{"compound": "HfWTi2C4", "space_group": "C2/m", "method": "SevenNet-0 (machine-learned potential)", "volume per atom [Å³/atom]": 10.8}
{"compound": "rock-salt HgSe", "space_group": "Fm-3m", "experiment": "HgSe (F-43m): volume = 28.07 Å³/atom (diffraction)", "method": "DFT (LDA)", "volume per atom [Å³/atom]": 22.2}
{"compound": "CoNiCu2", "space_group": "P3m1", "system": "-2.4% biaxial strain in the (0001) plane", "method": "DFT-PBEsol", "volume per atom [Å³/atom]": 10.5}
{"compound": "PdSeO4", "space_group": "C2/c", "method": "PET-OMat-S (machine-learned potential)", "volume per atom [Å³/atom]": 17.0}
{"compound": "Bi2Te3", "space_group": "R-3m", "experiment": "volume = 33.87 Å³/atom (diffraction)", "method": "MACE-MPA-0+D3(BJ) (machine-learned potential)", "volume per atom [Å³/atom]": 33.9}
{"compound": "tetragonal CaTiO3 perovskite", "experiment": "volume = 11.76 Å³/atom (298 K, diffraction)", "method": "DFT-r2SCAN", "volume per atom [Å³/atom]": 11.2}
{"compound": "Mg2STe", "space_group": "P3m1", "method": "DFT-PBE", "volume per atom [Å³/atom]": 28.3}
{"compound": "ScPb2VO6", "space_group": "Amm2", "method": "PET-MAD-S 1.6 (machine-learned potential)", "volume per atom [Å³/atom]": 13.7}
{"compound": "Cs3BrI2", "space_group": "C2/m", "system": "at 1.5 GPa", "method": "PET-OMAD-S (machine-learned potential)", "volume per atom [Å³/atom]": 39.4}
{"compound": "β-CoAl", "system": "+1% isotropic strain within the (001) plane", "method": "DFT (LDA)", "volume per atom [Å³/atom]": 11.0}
{"compound": "fluorite-type NiSi2", "experiment": "volume = 13.17 Å³/atom (diffraction)", "method": "DFT (LDA)", "volume per atom [Å³/atom]": 12.7}
{"compound": "B2 NiAl", "space_group": "Pm-3m", "system": "at 4.5 GPa", "experiment": "NiAl (Pm-3m) at ambient pressure: volume = 11.96 Å³/atom (diffraction)", "method": "DFT (LDA)", "volume per atom [Å³/atom]": 11.1}
{"compound": "ZnSnO3", "space_group": "R3m", "method": "rev-vdW-DF2", "volume per atom [Å³/atom]": 12.1}
{"compound": "AgLiTaNbO6", "space_group": "R3", "system": "uniaxial strain ε = -1% along [0001]", "method": "DFT-PBE", "volume per atom [Å³/atom]": 11.9}
{"compound": "Rb2Zr2O5", "space_group": "P4/mmm", "method": "optB88-vdW", "volume per atom [Å³/atom]": 16.9}
{"compound": "Cu2O", "space_group": "Pn-3m", "experiment": "volume = 12.97 Å³/atom (diffraction)", "method": "WC", "volume per atom [Å³/atom]": 12.7}
{"compound": "Pb2ZrSnO6", "space_group": "R3m", "system": "at 5 GPa", "method": "PET-OMAD-S (machine-learned potential)", "volume per atom [Å³/atom]": 13.6}
{"compound": "ordered Ta0.5Nb0.5MoC", "space_group": "P3m1", "system": "P3m1 ordered phase, 20% dissimilar pairs", "method": "PET-OMat-S (machine-learned potential)", "volume per atom [Å³/atom]": 13.3}
{"compound": "ordered Na0.5K0.5Cl0.5I0.5", "space_group": "R3m", "system": "at 2 GPa", "method": "DFT-PBE", "volume per atom [Å³/atom]": 30.4}
{"compound": "Zn6S5Se", "space_group": "P3m1", "system": "-1% isotropic strain within the (0001) plane", "method": "Stillinger-Weber (force field)", "volume per atom [Å³/atom]": 20.1}
{"compound": "ordered Hf0.8Ti0.2C", "space_group": "Immm", "method": "DFT-PBEsol", "volume per atom [Å³/atom]": 11.8}
{"compound": "Ag2MnSnS4", "space_group": "I-42m", "method": "DFT-PBEsol", "volume per atom [Å³/atom]": 22.6}
{"compound": "NaAgAl2S4", "space_group": "C2/m", "system": "at 1 GPa", "method": "PET-OMat-S (machine-learned potential)", "volume per atom [Å³/atom]": 17.8}
{"compound": "GeSi11", "space_group": "Cm", "system": "-2.4% isotropic strain within the (001) plane", "method": "DFT-r2SCAN", "volume per atom [Å³/atom]": 19.6}
{"compound": "BiFe3F12", "space_group": "Im-3m", "method": "PBE+U", "volume per atom [Å³/atom]": 17.0}
{"compound": "In2AlGaN4", "space_group": "Cm", "system": "-1% biaxial strain in the (100) plane", "method": "DFT-PBEsol", "volume per atom [Å³/atom]": 12.9}
{"compound": "ordered Sn0.5Si0.5HfO4", "space_group": "Imm2", "method": "PET-OMat-S (machine-learned potential)", "volume per atom [Å³/atom]": 11.5}
{"compound": "ZrTa2Mo3C6", "space_group": "P2/m", "method": "PET-MAD-S 1.6 (machine-learned potential)", "volume per atom [Å³/atom]": 11.0}
{"compound": "VN", "space_group": "P6_3mc", "system": "at 8 GPa", "experiment": "VN (Fm-3m) at ambient pressure: volume = 8.82 Å³/atom (293 K, diffraction)", "method": "DFT-PBE", "volume per atom [Å³/atom]": 10.3}
{"compound": "TiReS2Se2", "space_group": "Pm", "system": "-2% isotropic strain within the (001) plane", "method": "PBE+D3(BJ)", "volume per atom [Å³/atom]": 18.4}
{"compound": "cubic SrTiO3", "space_group": "Pm-3m", "system": "+0.75% biaxial strain in the (001) plane", "experiment": "unstrained SrTiO3 (Pm-3m): volume = 11.85 Å³/atom (diffraction)", "method": "DFT-PBEsol", "volume per atom [Å³/atom]": 12.0}
{"compound": "HfO2", "space_group": "Pca21", "experiment": "HfO2 (P21/c): volume = 11.53 Å³/atom (diffraction)", "method": "SevenNet-0 (machine-learned potential)", "volume per atom [Å³/atom]": 11.2}